Computed values

- Cs3RbF4 [Pm-3m], Ba substituting for Rb, 1 in 4: BLYP (remark: doubtful: it includes the strain energy of another functional's geometry) energy of substitution 0.05 eV
- As2Te3 [C2/m, No. 12]: LDA calculated VBM–CBM gap 0.15 eV [measured: band gap = 1.0 eV (monoclinic, 0 K)]
- Pt2GeSi [Pmma, No. 51]: PET-OMAD-S (machine-learned potential) bulk modulus B0 178 GPa
- Rb4F2BrCl [P4/m, No. 83]: PBE (remark: doubtful: the cell and its end members may not have kept one structure) ΔH_mix relative to Rb2FBr (P4/mbm) and Rb2FCl (P4/mbm) 1.842 meV per atom
- TiAl3-type VPt3: r²SCAN total magnetic moment per atom 0.25 Bohr magnetons per atom [measured: saturation moment per atom = 0.025 μB (4.2 K, high-field magnetization to 150 kOe)]
- ScIn2Al3S3Te6, isolated sheet: PBEsol near-Fermi-level density of states (DOS, window half-width ≈ 0.4 eV) 0.282 states/eV per atom
- gold oxide Au2O3 [Fdd2, No. 43], (010) facet, 6.4 Å slab: PBE valence band maximum below the vacuum level 6.34 eV
- SnPb3Se2Te2 [I4/mmm, No. 139]: SevenNet-l3i5 (machine-learned potential) (remark: doubtful: the cell and its end members may not have kept one structure) ΔH_mix relative to Pb2SeTe (P4/mmm) and Sn2SeTe (P4/mmm) -1.713 meV per atom